Calculated properties

Formula, Space group, System, Method, Remark, Result, observed
trigonal Pb2Mg2SSe3, #156, -, SCAN, -, CBM effective mass 0.44 m0, -
SiO2, Ibam, -2.4% uniaxial strain along [100], DD-RSH-CAM, -, computed minimum direct band gap 11.01 eV, "unstrained SiO2 (P42/mnm): optical gap 8.75 eV (single crystal, 290 K, optical absorption threshold)"
rhombohedral Hf3Si3N8, #166, -, MACE-MPA-0 (machine-learned potential), -, VRH shear modulus G 86.17 GPa; Hill-averaged Young's modulus 227.0 GPa; C11 303.4 GPa; C12 141.4 GPa; C13 136.2 GPa; C33 454.5 GPa, -
SnGe7, P3m1, -, DFT (PBEsol), -, frequency of the lowest Γ-point optical mode (negative values denote imaginary frequencies) 39.88 1/cm; directionally averaged lattice thermal conductivity κL at 300 K 21.07 W/m-K; in-plane (⊥ c) lattice thermal conductivity at 300 K 23.51 W/m-K; phonon thermal conductivity along the c-axis at 300 K 16.20 W/m-K; average κL at 300 K (isotopically pure) 22.89 W/m-K, "Ge0.875Sn0.125 (alloy, Fd-3m): thermal conductivity 5.2 W/(m K) (film, 700 nm, 295 K, Raman thermometry)"
Zr2RuSi2, Immm, -, PBEsol+DMFT, -, largest paramagnetic-state d-shell local moment at long times 0.069 μB; highest instantaneous on-site magnetic moment of the d electrons 1.476 μB; quasiparticle mass enhancement 1/Z 1.046, -
rhombohedral Al3PdTi2, #166, -, r²SCAN+D3(BJ), -, volume per atom 15.5 Å^3/atom, -
cubic PtTiSi, #216, -, hybrid DFT (HSE06), -, computed band gap Eg 1.63 eV, -
tetragonal ordered Mg0.5Zn0.5S, #122, "+3% [110] uniaxial strain, lateral dimensions fixed", PET-OMat-S (machine-learned potential), -, frequency of the lowest Γ-point optical mode (negative values denote imaginary frequencies) 99.16 1/cm, -
tetragonal InNi6Ti, #123, -, PET-OMat-S (machine-learned potential), -, compression modulus 170 GPa, -
trigonal PtTiS3Te, #156, -, HSE06+D3(BJ), -, formation energy per atom -0.93 eV/atom, -
ScBrI2, C2/m, at 3 GPa, DFT-LDA, without LO-TO splitting, highest phonon wavenumber at q = 0 (without LO–TO splitting) 291 1/cm, -
orthorhombic HfSn2SiO8, #65, constrained to the Sn2GeSiO8 lattice, hybrid DFT (HSE06), -, computed minimum direct band gap 4.932 eV, -